## Sr2TcO4 (space group I4/mmm, #139)
DFT (r2SCAN) results
B0: 142 GPa

## In2S3 (space group R-3m, #166)
r2SCAN+rVV10 results
B0: 41 GPa
observed: In2S3 (I41/amd): bulk modulus 63 GPa (powder, high-pressure X-ray diffraction)

## Mg6PtAg5 (space group Cmmm, #65)
DFT (r2SCAN) results
B0: 77 GPa

## Y2Cd3In3 (space group Pmmm, #47)
DFT (PBEsol) results
B0: 67 GPa

## Zr2CuGe4 (space group Cmcm)
r2SCAN+rVV10 results
B0: 126 GPa

## Al2Te2Se (space group Imm2)
DFT (r2SCAN) results
B0: 26 GPa

## Ho3CoO6 (space group Cmc2_1, #36)
r2SCAN+U results
B0: 152 GPa

## Tl2Te3 (space group C2/c)
DFT (r2SCAN) results
B0: 22 GPa

## Er3Rh3Ga8 (space group Immm, #71)
DFT (r2SCAN) results
B0: 108 GPa

## Co2Ir (space group Cm, #8)
DFT (r2SCAN) results
B0: 261 GPa

## Zr4NbN4 (space group I4/m, #87)
DFT (r2SCAN) results
B0: 236 GPa

## La4RuAg (space group F-43m, #216)
r2SCAN+rVV10 results
B0: 51 GPa

## Hf2ZrAl (space group P6_3/mmc, #194)
DFT (r2SCAN) results
B0: 99 GPa

## zinc-blende ZnS (space group F-43m)
r2SCAN+rVV10 results
B0: 81 GPa
observed: bulk modulus 76.6 GPa (β)

## CaYAl4 (space group F-43m, #216)
DFT (r2SCAN) results
B0: 73 GPa

## AgCd2AlSe2S2 (space group Cm)
r2SCAN+rVV10 results
B0: 53 GPa

## Gd2HfN3 (space group C2/m)
DFT (r2SCAN) results
B0: 196 GPa

## Tb4RuGa12 (space group Im-3m, #229)
DFT (r2SCAN) results
B0: 90 GPa

## NiPt3O6 (space group Cmmm)
r2SCAN+U+rVV10 results
B0: 229 GPa

## Hg8Cd23OsTe32 (space group P222)
r2SCAN+rVV10 results
B0: 43 GPa

## Mg2Ag5Sn (space group P4/mmm)
DFT (r2SCAN) results
B0: 82 GPa

## CaPd3Sb2 (space group C2/m, #12)
DFT (r2SCAN) results
B0: 96 GPa

## K2Cu2SnTe4 (space group Fmm2, #42)
r2SCAN+rVV10 results
B0: 28 GPa

## ThRu (space group Cmcm, #63)
DFT (r2SCAN) results
B0: 120 GPa

## CaPb2 (space group C2/m, #12)
r2SCAN+rVV10 results
B0: 42 GPa

## Sc6GeS4 (space group Cmcm)
DFT (r2SCAN) results
B0: 97 GPa

## KNaLaNbO5 (space group P4/nmm, #129)
DFT (r2SCAN) results
B0: 79 GPa

## Ti3Te4 (space group C2/m, #12)
DFT (r2SCAN) results
B0: 53 GPa

## Sr5La5CuNi4O20 (space group P1, #1)
r2SCAN+U results
B0: 145 GPa

## Nb5Si4 (space group Pnma, #62)
DFT (r2SCAN) results
B0: 197 GPa

## NaNb3O8 (space group Pmmn)
DFT (r2SCAN) results
B0: 68 GPa

## Li2BaBi2 (space group I4/mmm)
DFT (r2SCAN) results
B0: 29 GPa